Stillinger-Weber (force field) predicts that triclinic Zn6S2TeSe3 (P1) (uniaxially strained by +0.75% along [001]) has a strain energy of 0.354 meV/atom and a σ_uniaxial (tensile > 0) of 0.678 GPa.
GGA-PBEsol predicts that monoclinic Ir3Co5Nb4 (P2/m) (remark: doubtful) has a net spin moment of 0.10 Bohr magnetons per atom.
GGA-PBEsol gives tetragonal PbAlRe (I4mm) a bulk modulus of 140 GPa.
GGA-PBEsol gives rhombohedral AlAgTe2 (R-3m) an orientation-averaged ρλ product of 21.30 10⁻¹⁶ Ω m², an in-plane ρλ product of 22.25 10⁻¹⁶ Ω m², a product of resistivity and electron mean free path along the c direction of 19.63 10⁻¹⁶ Ω m², an isotropic Poisson ratio (VRH) of 0.330, a polycrystalline longitudinal elastic wave velocity v_l of 3.875 km s⁻¹ and a polycrystalline shear wave velocity of 1.951 km s⁻¹.
r²SCAN predicts that Ta2Nb2CN (Pm) has a room-temperature resistivity of 18.9 μΩ-cm.
GGA-PBEsol gives monoclinic Mn2V (C2/m) (remark: without LO-TO splitting) a top zone-centre optical mode of 351 cm^-1.
GGA-PBEsol gives scheelite-type ZrGeO4 (at 5 gigapascals) an elastic modulus C33 of 362.2 GPa, an elastic modulus C44 of 80.98 GPa, an isotropic Poisson ratio (VRH) of 0.327, a polycrystalline longitudinal elastic wave velocity v_l of 7.776 km s⁻¹, a polycrystalline shear wave velocity of 3.945 km s⁻¹ and a θ_D from the mean sound velocity of 607.4 K.
MS0 predicts that hexagonal BaHSI (P63mc) has an average volume per atom of 34.5 Å3/atom.
DFT-LDA gives MgTlI3 (P21/m) a formation energy from the elements of -1.16 eV per atom.
TM gives tetragonal VW2HfC4 (P4/mmm) an average volume per atom of 10.4 Å3/atom.
GGA-PBEsol predicts that orthorhombic Ga2AlP2Bi (Imm2) has an electronic density of states near the Fermi level (within about 0.2 eV) of 0.021 states/eV per atom.
GGA-PBEsol predicts that monoclinic Nb2Ta2Ti (C2/m) has an electronic density of states near the Fermi level (within about 0.2 eV) of 1.550 states/eV per atom, an arithmetic mean of the Voigt and Reuss shear moduli of 46.86 GPa, an isotropic Young's modulus in the Voigt–Reuss–Hill (VRH) scheme of 129.2 GPa, an isotropic Poisson ratio (VRH) of 0.378, a polycrystalline longitudinal elastic wave velocity v_l of 4.586 km s⁻¹ and a polycrystalline shear wave velocity of 2.028 km s⁻¹.
HSE gives cubic GaIrTaLi (F-43m) a conduction-band effective mass of 0.38 m_e.
GGA-PBEsol predicts that InGa2P3 (Cc) (remark: doubtful) has a one-third of the trace of the high-frequency dielectric tensor of 10.97 and a long-wavelength refractive index n_∞ averaged over polarisation directions of 3.313.
r²SCAN gives orthorhombic CdMgS2 (Pmmn) a one-third of the trace of the high-frequency dielectric tensor of 6.162 and a long-wavelength refractive index n_∞ averaged over polarisation directions of 2.482.
AM05 predicts that rhombohedral AlGaPAs (R3m) (in the InAlPAs lattice) has a calculated minimum direct band gap of 0.567 eV.
PET-OMat-S (machine-learned potential) predicts that tetragonal Ni5SiAs (P4/mmm) (remark: without LO-TO splitting) has a top zone-centre optical mode of 316 cm^-1.
MACE-MPA-0 (machine-learned potential) gives InGa2Al3Sb6 (P3m1) an average volume per atom of 30.8 Å3/atom.
r²SCAN predicts that Ca6HfSe2S6 (Fm-3m) has a calculated electronic band gap of 2.65 eV.
GAM gives tetragonal NiBa3O4 (I4/mmm) (remark: doubtful) a conduction-band effective mass of 0.78 m_e.
r2SCAN+D3(BJ) predicts that trigonal TeP2O6F2 (P-3) ((0001) plane strained biaxially by +0.5%) has a strain energy of 0.107 meV/atom and an average in-plane stress (σ_xx + σ_yy)/2 (tensile > 0) of 0.240 GPa.
PBEsol+DMFT predicts that orthorhombic AlCoF5 (Immm) has a highest long-lived on-site d-electron moment in the paramagnetic (PM) phase of 2.956 Bohr magnetons and a largest unscreened (instantaneous) d-shell local moment of 2.965 Bohr magnetons.
rVV10 gives orthorhombic GeS (uniaxially strained by -0.8% along [001]) a strain energy of 0.097 meV/atom and a σ_uniaxial (tensile > 0) of -0.179 GPa.
r²SCAN predicts that tetragonal Mg2Ba2P2O (I4/mmm) has a ρ of 4.239 g cm⁻³, a nearest-neighbor distance averaged over all atoms of 2.522 Å, a unit-cell edge length a of 4.336 Å, a c-axis length of 16.72 Å and an average of the 2 shortest interatomic distances from the Mg site of 2.168 Å.
HSE predicts that orthorhombic Ga3BP4 (Amm2) has a formation energy from the elements of -0.33 eV per atom.
GGA-PBEsol gives cubic CuRuHfSc (F-43m) an average volume per atom of 16.4 Å3/atom.
r2SCAN+rVV10 gives rhombohedral Zn5SSe3Te (R3m) a harmonic mean of the directional hole effective masses of 0.315 m_e.
r2SCAN+D4 predicts that trigonal TlSrLiCl6 (P312) has a lowest Γ-point phonon frequency excluding acoustic modes (imaginary reported as negative) of 10.13 cm^-1, a one-third of the trace of the high-frequency dielectric tensor of 3.209 and a long-wavelength refractive index n_∞ averaged over polarisation directions of 1.791.
HSE gives ε-In2S3 (+4.5% shear, axes [0001] and [1-100]) a lowest Γ-point phonon frequency excluding acoustic modes (imaginary reported as negative) of 61.61 cm^-1.
HSE12s gives V2MoN3 (R32) (remark: without LO-TO splitting) a top zone-centre optical mode of 686 cm^-1.
revPBE0 gives rhombohedral SiP (R-3m) (at 1.5 gigapascals) a calculated electronic band gap of 1.40 eV. Experimentally, SiP (Cmc21) at ambient pressure has a band gap of 1.71 eV.
HSE predicts that triclinic RbCsH2Se2 (P1) has an average volume per atom of 32.8 Å3/atom.